Calculated properties

compound, symmetry, system, expt., functional, cell volume per atom [Å3/atom]
monoclinic GaSeBr7, Pc, +1% uniaxial strain along [100], "unstrained GaSeBr7 (Pc): volume = 33.69 Å³/atom (208 K, diffraction)", rev-vdW-DF2, 33.6